Computed values

[RPBE+D3] Sb [Pm-3m]: computed band gap E_g = 0.00 eV [expt.: Sb (amorphous): band gap = 0.1 eV]
[LDA] Cu2ZnSnSe4 [I-42m], +1.6% biaxial strain in (001), no Poisson relaxation: computed band gap E_g = 0.00 eV [expt.: unstrained Cu2ZnSnSe4 (I-4): band gap = 1.0 eV]
[HSE06@PBE] tetragonal MgF2, -3% uniaxial deformation along [100]: computed band gap E_g = 9.39 eV [expt.: unstrained MgF2 (P42/mnm): band gap = 12.2 eV]
[PW91] fluorite CdF2, +2% biaxial strain in (111), no Poisson relaxation: computed band gap E_g = 2.73 eV [expt.: unstrained CdF2 (Fm-3m): band gap = 8.0 eV (approximate)]
[r²SCAN] tetragonal BaTiO3 [P4mm], +1% biaxial strain in the (001) plane: computed band gap E_g = 2.14 eV [expt.: unstrained BaTiO3 (tetragonal, P4mm): band gap = 3.2 eV (approximate)]
[GGA-PBEsol] MgSc2GeO6 [P4/mmm]: computed band gap E_g = 0.97 eV
[PBE0] PbZnO2 [P4/nmm], biaxially strained by +3% in the (001) plane: computed band gap E_g = 2.43 eV
[HSE06@PBE] ordered Ga0.5Al0.5N [C2]: computed band gap E_g = 3.43 eV
[GLLB-SC] ordered Sn0.5Si0.5O2 [Cmmm]: computed band gap E_g = 4.49 eV
[GGA-PBEsol] Y5Ni2Bi [I4/mcm], biaxially strained by +1.2% in the (001) plane: computed band gap E_g = 0.00 eV
[rev-vdW-DF2] ZnCu2SnO4 [P4mm]: computed band gap E_g = 0.00 eV
[HSE06@PBE] ordered W0.5Mo0.5S2 [P-6m2], +0.5% uniaxial deformation along [0001]: computed band gap E_g = 1.44 eV [expt.: unstrained W0.5Mo0.5S2 (alloy, P63/mmc): band gap = 1.4 eV (photoluminescence at ambient conditions)]
[r²SCAN] Pt3Zn3Ge2 [Pm] (remark: doubtful: it relaxed to a cell whose proportions differ from the given one's by over 8%): computed band gap E_g = 0.00 eV
[LDA] LiScN2I2 [P21/c]: computed band gap E_g = 0.00 eV
[GGA-PBE] KTlCl2 [P-3m1], on the lattice of KTlBr2: computed band gap E_g = 3.68 eV
[r²SCAN] NiO [P42/mmc]: computed band gap E_g = 0.00 eV [expt.: NiO (rocksalt, Fm-3m): band gap = 4.2 eV]
[HSE03] Sc2Se2Te [R-3m]: computed band gap E_g = 1.62 eV
[HSE03] WS3 [P6/mmm]: computed band gap E_g = 0.00 eV
[PBE+D3(BJ)] ordered ZrBr2.5Cl1.5 [P1], +2.4% biaxial strain in (010), no Poisson relaxation: computed band gap E_g = 2.83 eV
[r²SCAN] GaAl2B3N6 [Cm], -1.5% uniaxial deformation along [100]: computed band gap E_g = 4.69 eV
[HSE] BN [Fmm2], -2.4% uniaxial deformation along [100]: computed band gap E_g = 4.56 eV [expt.: unstrained BN (hexagonal, P63/mmc): band gap = 5.9 eV]
[HSE06@PBE] Sn2CSiO8 [C2], biaxially strained by +3% in the (100) plane: computed band gap E_g = 4.18 eV
[GGA-PBE] TiO2 [P6222]: computed band gap E_g = 3.36 eV [expt.: TiO2 (phase not stated): band gap = 3.0 eV (bulk)]
[HSE06@PBE] ordered WS1.5Te0.5 [P3m1]: computed band gap E_g = 1.01 eV